{"formula": "ordered LiGaS1.5Se0.5", "sg": "C2", "case": "shear strain of +6.75% between the [001] and [010] directions", "xc": "DFT-PBEsol", "remark": "without LO-TO splitting", "ω_max(Γ) [1/cm]": 381}
{"formula": "BaCuAs2", "sg": "Cmcm", "case": "-0.5% biaxial strain in the (001) plane", "xc": "DFT-PBEsol", "mean atomic volume [Å3/atom]": 21.8}
{"formula": "Te4V3", "sg": "P6_3/m", "xc": "PET-MAD-S 1.6 (machine-learned potential)", "elastic stiffness c44 [GPa]": 47.37, "isotropic Poisson ratio (VRH)": 0.250, "polycrystalline longitudinal sound velocity [km s⁻¹]": 3.702, "speed of sound (shear waves, polycrystal) [km s⁻¹]": 2.136, "ΘD (elastic) [K]": 247.1}
{"formula": "tetragonal GeO2", "case": "ε = +2% along [110], all other strain components zero", "xc": "B3LYP", "theoretical VBM–CBM gap [eV]": 3.74, "measured": "unstrained GeO2 (rutile, P42/mnm): band gap 4.68 eV (10 K, optical absorption)"}
{"formula": "La2O2Te", "sg": "I4/mmm", "case": "[110] axis strained uniaxially by +2.25%", "xc": "DFT-r2SCAN", "unit-cell parameter a [angstrom]": 4.165, "cell parameter along the c axis [angstrom]": 13.06, "theoretical density [g/cc]": 6.414, "mean nearest-neighbor separation [angstrom]": 2.629, "minimum first-shell distance around Te [angstrom]": 3.578, "maximum first-shell Te–neighbour separation r_max [angstrom]": 4.442, "measured": "unstrained La2O2Te (tetragonal, I4/mmm): a = 4.12, c = 13.1 Å"}
{"formula": "CaSe3Sr2", "sg": "P-3m1", "xc": "PET-OMAD-S (machine-learned potential)", "mean atomic volume [Å3/atom]": 28.2}
{"formula": "ScPO4", "sg": "P21/c", "xc": "DFT-PBEsol", "remark": "doubtful", "electron effective mass [m_e]": 1.39}
{"formula": "B2Nb", "sg": "R-3m", "xc": "DFT-r2SCAN", "ΘD (elastic) [K]": 761.8, "measured": "B2Nb (P6/mmm): Debye temperature 606 K (calorimetric, low temperature, acoustic modes only convention, low-temperature heat capacity)"}
{"formula": "L10 FeNi", "case": "[100] axis strained uniaxially by -3%", "xc": "r2SCAN+SOC", "magnetization M [Bohr magnetons per atom]": 1.73, "measured": "unstrained FeNi (alloy, Fm-3m): saturation moment per atom 1.64 μB (magnetic induction)"}
{"formula": "Zr2AuAg", "sg": "Pmm2", "case": "on the lattice of Zr2AuZn", "xc": "DFT-PBEsol", "resistivity ρ at 300 K [uOhm cm]": 37.9}
{"formula": "ClHRb2", "sg": "P4/mmm", "xc": "DFT-PBEsol", "GH [GPa]": 8.49, "aggregate Young's modulus Y (VRH) [GPa]": 21.42, "highest zone-center phonon frequency of the computed cell [1/cm]": 415.0, "mixing energy relative to RbCl and RbH in the Fm-3m structure [meV per atom]": 26.61, "isotropic Poisson ratio (VRH)": 0.262, "polycrystalline longitudinal sound velocity [km s⁻¹]": 3.134}
{"formula": "TiNb3Si8", "sg": "Cm", "xc": "r2SCAN-L", "density of electronic states g(E) within roughly 0.4 eV on either side of the Fermi level [states/eV per atom]": 0.423}
{"formula": "BeCd2Te3", "sg": "Cmc2_1", "xc": "DFT-r2SCAN", "ΔEf [eV atom⁻¹]": -0.52}
{"formula": "ordered Mg0.4Cd0.6Te", "sg": "I-4m2", "case": "ε = +2.4% along [100], all other strain components zero", "xc": "WC", "E(ε) − E(0) [meV per atom]": 3.829, "uniaxial stress (tension positive) [GPa]": 1.483}
{"formula": "AgCu2Pt", "sg": "I4/mmm", "xc": "DFT-r2SCAN", "mean atomic volume [Å3/atom]": 13.8}
{"formula": "ordered Cs0.5K0.5S", "sg": "Imm2", "xc": "DFT (LDA)", "frequency of the lowest Γ-point optical mode (negative values denote imaginary frequencies) [1/cm]": 72.10}
{"formula": "AuTa", "sg": "P4/mmm", "xc": "WC", "remark": "without LO-TO splitting", "ω_max(Γ) [1/cm]": 158}
{"formula": "PtS3SeTa", "sg": "Pm", "xc": "rVV10", "mean atomic volume [Å3/atom]": 20.5}
{"formula": "chalcopyrite As2CdSi", "case": "shear strain of +3% between the [110] and [001] directions", "xc": "B3LYP+SOC", "theoretical VBM–CBM gap [eV]": 1.20, "measured": "unstrained As2CdSi (I-42d): band gap 1.6 eV"}
{"formula": "Fe3In", "sg": "Pm-3m", "xc": "MS-B86bl", "magnetization M [Bohr magnetons per atom]": 1.82}
{"formula": "ScGaCO", "sg": "R-3m", "xc": "DFT-PBEsol", "ε(0)": 24.4}
{"formula": "BaAl2Te4", "sg": "Cccm", "xc": "DFT-PBEsol", "ΔEf [eV atom⁻¹]": -0.87}
{"formula": "C2N3Zr5", "sg": "P-6m2", "xc": "DFT-r2SCAN", "mean atomic volume [Å3/atom]": 12.8}
{"formula": "AlGa2Ge", "sg": "P4/mmm", "xc": "WC", "ΔEf [eV atom⁻¹]": 0.08}
{"formula": "AuLa2Pt", "sg": "R3m", "xc": "DFT-HSE06", "remark": "without LO-TO splitting", "ω_max(Γ) [1/cm]": 133}
{"formula": "InSc4Te4Y3", "sg": "I4mm", "xc": "DFT-PBEsol", "mean atomic volume [Å3/atom]": 24.7}
{"formula": "Ag3FrP2Rb2", "sg": "R-3m", "xc": "MS0", "ΔEf [eV atom⁻¹]": -0.36}
{"formula": "Cu2MnSe4Si", "sg": "I-42m", "case": "(001) biaxial strain, ε = +0.8%", "xc": "DFT-HSE06", "maximum local spin moment [μ_B]": 4.573, "E(ε) − E(0) [meV per atom]": 0.713, "⟨σ∥⟩ (tension positive) [GPa]": 0.623}
{"formula": "AgCuF6", "sg": "R-3", "xc": "r2SCAN+SOC", "magnetization M [Bohr magnetons per atom]": 0.01}
{"formula": "InAlSb2", "sg": "P-4m2", "case": "-1.6% biaxial strain in the (001) plane", "xc": "DD-RSH-CAM", "theoretical VBM–CBM gap [eV]": 1.14}
{"formula": "InSi2SrZn", "sg": "Imm2", "xc": "HISS", "mean atomic volume [Å3/atom]": 21.5}
{"formula": "CuNbPd2", "sg": "P4/mmm", "xc": "DFT (LDA)", "remark": "doubtful: a missing or small moment may come from starting with too little spin, or none", "magnetization M [Bohr magnetons per atom]": 0.00}